DFT results

| crystal | space group | case | expt. | theory | volume [A^3/atom] |
|---|---|---|---|---|---|
| wurtzite CdS | P63mc | +3% biaxial strain in the (0001) plane | unstrained CdS (P63mc): volume 25.12 Å³/atom (diffraction) | PET-MAD-S 1.6+D3(BJ) (machine-learned potential) | 26 |